## NbNaS$_{2}$ in P6$_{3}$/mmc, #194
PBE results
volume: 18 Å³ per atom
experiment: volume = 17.81 Å³/atom (diffraction)